Calculated properties

DFT (r2SCAN) gives Mg₉NiAg₆ (space group Pm3̄m) a crystal density of 5.36 g/cc, a ΔE vs. competing phases of 21 meV/atom, an E_coh of 2.49 eV/atom and a DOS(E_F) of 0.33 per eV per atom.
DFT (r2SCAN) predicts that Ti₂Ge (space group P6₃/mmc) has a shear elastic modulus of 83 GPa and a modulus of elasticity of 207 GPa.
hybrid DFT (HSE06) gives CaBi₃₀TcSe₄₀S₈ (space group P1) a computed energy band gap of 0.78 eV.
hybrid DFT (HSE06) predicts that Fe₃Al₂Si₃ (space group P4̄n2) has a computed lowest direct bandgap of 1.08 eV. As measured, Fe3Al2Si3 (P-1) has a band gap of 0.18 eV (polycrystal, Arrhenius plot of resistivity).
DFT (r2SCAN) gives CaYSc₄O₈ (space group P2₁/m) a net magnetic moment μ of 0.00 Bohr magnetons per atom.
r2SCAN+rVV10 predicts that LiAsTeO₆ (space group P321) has a crystal density of 5.57 g/cc, a ΔE vs. competing phases of -5 meV/atom and an E_coh of 4.14 eV/atom.
HSEsol gives AgPb₂Nb₃O₁₀ (space group Cm) a mean atomic volume of 13.6 Å^3/atom.
DFT (r2SCAN) predicts that a Ta₂ZnC(0001) slab (space group P3̄m1) (slab: large) has an adsorption energy of CO calculated with the r²SCAN functional of -0.57 eV.
hybrid DFT (HSE06) gives ZnBe₃Te₄ (space group Pmn2₁) a net magnetic moment μ of 0.00 Bohr magnetons per atom.
DFT (r2SCAN) predicts that a Hg₂Nb₂O₇(111) slab (space group Fd3̄m) has a γ_surf of 0.96 J m-2.
DFT (r2SCAN) gives Sc3HfN4 (space group R-3m) a shear elastic modulus of 177 GPa and a modulus of elasticity of 422 GPa.
r2SCAN+rVV10 gives ordered ZnTe₀.₇₅Se₀.₂₅ (space group P4̄3m) a ΔE_f of -0.59 eV/atom.
r2SCAN+rVV10 predicts that a neutral Bi vacancy (VBi) in BiSe₂ (space group C2/m) (Bi-rich regime) has a formation enthalpy of 2.36 eV.
DFT (r2SCAN) predicts that a SrLaCuTiO₆(001) slab (space group P2/c) has an ionization energy of 5.61 eV.
DFT (r2SCAN) predicts that LiMn₃₁Si₈B₁₂ (space group Pm) (remark: the magnetic order is undecided) has a largest atom-resolved magnetic moment of 3.08 μB, a spontaneous magnetization of 1.75 T, a modulus of the electron spin polarization P(E_F) of 10 % and an energy change from FM to the most stable non-FM ordering of 3 meV per magnetic atom.
r2SCAN+rVV10 predicts that LiZr₆BCl₁₂ (space group R3̄) has a mean atomic volume of 22.0 Å^3/atom.